{"compound": "CoMn", "space_group": "Cmmm", "method": "DFT (PBEsol)", "remark": "not the ground state; doubtful", "lattice constant a [Å]": 3.486, "b lattice parameter [Å]": 10.47, "unit-cell parameter c [Å]": 3.429, "density [g/cm³]": 9.069, "average nearest-neighbour interatomic distance [Å]": 2.424}
{"compound": "ZnNiAs", "space_group": "Pmn2_1", "method": "PET-OMat-S (machine-learned potential)", "VRH shear modulus G [GPa]": 42.51, "E_VRH [GPa]": 111.4, "total energy with respect to the F-43m structure [meV/atom]": 66.14, "Voigt-Reuss-Hill Poisson ratio ν_VRH": 0.310, "longitudinal sound velocity vl (polycrystalline) [km/s]": 4.585, "speed of sound (shear waves, polycrystal) [km/s]": 2.404}
{"compound": "ZrNbMn4", "space_group": "F-43m", "system": "spins up-up-down-down", "method": "r2SCAN meta-GGA", "net spin moment [Bohr magnetons per atom]": 0.00}
{"compound": "CH7N7O4", "space_group": "Pc", "system": "+1.5% equibiaxial strain in (001)", "method": "r2SCAN+D3(BJ)", "remark": "doubtful", "hole effective mass (harmonic mean over directions) [m_e]": 5.028}
{"compound": "In2Fe3B2", "space_group": "Cmmm", "system": "↑↓↑↓ spin stacking of (100) planes", "method": "DFT (PBEsol)", "theoretical band gap [eV]": 0.00}
{"compound": "CF4", "space_group": "Cmc21", "system": "at 3 GPa", "method": "HSE06+D3", "theoretical band gap [eV]": 12.34}
{"compound": "Mn3Au5", "space_group": "Cmmm", "system": "at 6 GPa", "method": "SOGGA", "net spin moment [Bohr magnetons per atom]": 1.54}
{"compound": "cubic SrTiO3", "space_group": "Pm-3m", "system": "+4.5% shear strain between [001] and [110]", "experimental value": "SrTiO3 (Pm-3m): electron mass = 1.5 mₑ (a cyclotron mass, at a low temperature, by quantum oscillations, on electron-doped single crystals)", "method": "HSE06 hybrid DFT", "CBM effective mass [m_e]": 0.57}
{"compound": "CoPt7", "space_group": "Fm-3m", "system": "+1% biaxial strain in the (001) plane", "method": "HISS", "spin polarisation near the Fermi level [%]": -33.16, "maximum site-projected spin moment [μ_B]": 2.558}
{"compound": "Ga2CaSe2Te2", "space_group": "Cccm", "method": "SCAN+rVV10", "CBM effective mass [m_e]": 0.31}
{"compound": "Ga3NbTa4", "space_group": "I4/mmm", "method": "DFT-LDA", "ΔEf [eV per atom]": -0.15}
{"compound": "Ta5Ti3", "space_group": "P4/mmm", "method": "MACE-MPA-0 (machine-learned potential)", "remark": "doubtful: it relaxed to a cell whose proportions differ from the given one's by over 8%", "volume per atom [Å^3/atom]": 17.8}
{"compound": "AlCo3Nb2", "space_group": "P4/mmm", "system": "+3% equibiaxial strain in (110)", "method": "MACE-MPA-0 (machine-learned potential)", "strain energy per atom [meV/atom]": 20.25, "mean in-plane stress (negative in compression) [GPa]": 7.380}
{"compound": "Al5As3Se3", "space_group": "Pmm2", "method": "SCAN+rVV10", "remark": "doubtful: it includes the strain energy of another functional's geometry", "ΔEf [eV per atom]": -0.75}
{"compound": "SrN6", "space_group": "P2_1/m", "system": "uniaxially strained by +1.5% along [100]", "experimental value": "unstrained SrN6 (Fddd): density = 2.73 g/cm³", "method": "r2SCAN meta-GGA", "lattice constant a [Å]": 5.384, "b lattice parameter [Å]": 4.016, "unit-cell parameter c [Å]": 9.426, "density [g/cm³]": 2.832, "average nearest-neighbour interatomic distance [Å]": 1.393, "min. Sr–1NN distance [Å]": 2.701}
{"compound": "Al6NbTa", "space_group": "Cmmm", "method": "DFT-LDA", "remark": "doubtful: it includes the strain energy of another functional's geometry", "ΔEf [eV per atom]": -0.39}